PBEsol gives rhombohedral CsAcTeSe (R3m) (uniaxial [11-20] strain of +0.5%) a cell volume per atom of 41 Å³ per atom.
HISS predicts that cubic Ti4C3N (Pm-3m) has a cell volume per atom of 10 Å³ per atom.
r2SCAN gives rhombohedral NaAsF6 (sodium hexafluoroarsenate) (R-3) a cell volume per atom of 13 Å³ per atom.
HSE06 gives Ir2CoNi (I-4m2) (remark: doubtful: a missing or small moment may come from starting with too little spin, or none) a cell volume per atom of 12 Å³ per atom.
mBEEF predicts that monoclinic MoNi (P21/m) has a cell volume per atom of 13 Å³ per atom.
HSE06 predicts that tetragonal BiTaSe4 (I41/a) has a cell volume per atom of 27 Å³ per atom.
r2SCAN+rVV10 gives trigonal ordered Ga0.875Al0.125S (P3m1) (uniaxial [11-20] strain of -0.5%) a cell volume per atom of 22 Å³ per atom.
LDA predicts that rhombohedral Mg5SSeTe3 (R3m) (uniaxial [0001] strain of +1.6%) has a cell volume per atom of 30 Å³ per atom.
PBEsol+D3(BJ) gives tetragonal CsMg4As3 (P4/mmm) a cell volume per atom of 25 Å³ per atom.
HSE03+SOC predicts that KLu2NbO6 (R3) has a cell volume per atom of 14 Å³ per atom.
PET-OMat-S (machine-learned potential) gives tetragonal SnSi2Ge3 (I-4m2) (uniaxial [001] strain of +2%) a cell volume per atom of 25 Å³ per atom.
PBEsol gives trigonal Ga3P2As (P3m1) (biaxially strained by +3% in the (0001) plane) a cell volume per atom of 22 Å³ per atom.
PBEsol predicts that monoclinic BaCaNi (P21/m) (uniaxial [100] strain of -2%) has a cell volume per atom of 33 Å³ per atom.
HSE06 predicts that monoclinic CoAgTe4 (P2/m) (under 0.5 GPa) has a cell volume per atom of 25 Å³ per atom.
r2SCAN0 gives triclinic Li4Sn2Se3STe2 (P1) a cell volume per atom of 27 Å³ per atom.
PBEsol gives monoclinic NbS (niobium monosulfide) (Cm) a cell volume per atom of 16 Å³ per atom. In experiments on NbS (P-6m2), the volume is 15.55 Å³/atom (diffraction).
HSE06 predicts that orthorhombic ordered Mo1.5W0.5N (Pmm2) (uniaxial [001] strain of -1%) has a cell volume per atom of 12 Å³ per atom.
r2SCAN+SOC predicts that hexagonal V4AuSnC2 (P-6m2) has a cell volume per atom of 13 Å³ per atom.
PBEsol predicts that trigonal KBaBiI6 (P312) has a cell volume per atom of 49 Å³ per atom.
r2SCAN gives TaRh2Al (P4/mmm) a cell volume per atom of 14 Å³ per atom.
r2SCAN gives tetragonal PtNiCuAl3 (P4mm) a cell volume per atom of 13 Å³ per atom.
PET-MAD-S 1.6+D3(BJ) (machine-learned potential) predicts that tetragonal Sr3Ga2O6 (I4/mmm) has a cell volume per atom of 13 Å³ per atom.
r2SCAN predicts that cubic Ra2ZrSnO6 (Fm-3m) has a cell volume per atom of 15 Å³ per atom.
r2SCAN predicts that Y2CS (R3m) has a cell volume per atom of 19 Å³ per atom.